{"formula": "orthorhombic SbSeI", "sg": "No. 62", "xc": "PBE+D3(BJ)", "lattice parameter along the a axis [Å]": 8.628, "unit cell dimension b [Å]": 4.110, "unit-cell edge length c [Å]": 10.39, "density [g/cm3]": 5.907, "mean nearest-neighbor separation [Å]": 2.819, "minimum distance from I to its nearest neighbors [Å]": 3.153, "measured": "a = 8.698, b = 4.127, c = 10.412 Å (diffraction, on the paper's own axes), density = 5.8 g/cm³ (single crystal)"}
{"formula": "triclinic BaV3Mn4O12", "sg": "No. 1", "xc": "PBE+U", "lattice parameter along the a axis [Å]": 6.385, "unit cell dimension b [Å]": 6.763, "unit-cell edge length c [Å]": 6.764}
{"formula": "Hf3CN2", "sg": "I4/mmm", "xc": "DFT-PBEsol", "lattice parameter along the a axis [Å]": 3.198, "unit-cell edge length c [Å]": 13.64, "density [g/cm3]": 13.70, "mean nearest-neighbor separation [Å]": 2.251}
{"formula": "δ-Al3Ni2", "sg": "P-3m1", "case": "+0.8% uniaxial strain along [0001]", "xc": "DFT-PBE", "lattice parameter along the a axis [Å]": 4.036, "unit-cell edge length c [Å]": 4.945, "density [g/cm3]": 4.720, "mean nearest-neighbor separation [Å]": 2.451, "minimum distance from Ni to its nearest neighbors [Å]": 2.441, "distance from Ni to its farthest first-shell neighbor [Å]": 2.746, "measured": "unstrained Al3Ni2 (P-3m1): a = 4.036, c = 4.896 Å, density = 4.9 g/cm³"}